Calculated properties

FeInIrS5 in C2/m by HSE06+D3 -> cell volume per atom 19.2 A^3/atom
YSc4N5 in P63/mmc, no. 194 by r2SCAN meta-GGA -> cell volume per atom 12.0 A^3/atom
NaLa2Sb3O11 in Pn-3, no. 201 by r2SCAN meta-GGA -> cell volume per atom 12.9 A^3/atom
Mg2HgCdTe4 in I-4, no. 82 by r2SCAN+rVV10 -> cell volume per atom 34.0 A^3/atom
CoPd4Cu3 in Im-3m, no. 229 by r2SCAN meta-GGA -> cell volume per atom 13.3 A^3/atom
2H β-gallium selenide by r2SCAN+rVV10 -> cell volume per atom 24.6 A^3/atom; vs experimental value: volume 24.13 Å³/atom (diffraction)
Mo3N4 in R-3m, no. 166 by r2SCAN meta-GGA -> cell volume per atom 9.7 A^3/atom
YGa3Ge in R3m, no. 160, treated as non-magnetic by r2SCAN meta-GGA -> cell volume per atom 21.8 A^3/atom
Ge2Si in C2, no. 5 by r2SCAN meta-GGA -> cell volume per atom 21.8 A^3/atom
Mg5O3Se2 in P-42m, no. 111 by r2SCAN+rVV10 -> cell volume per atom 16.6 A^3/atom
InTi3N3 in P4/mmm, no. 123 by r2SCAN meta-GGA -> cell volume per atom 12.6 A^3/atom
Cu2NbO3 in Pc, no. 7 by r2SCAN meta-GGA -> cell volume per atom 11.6 A^3/atom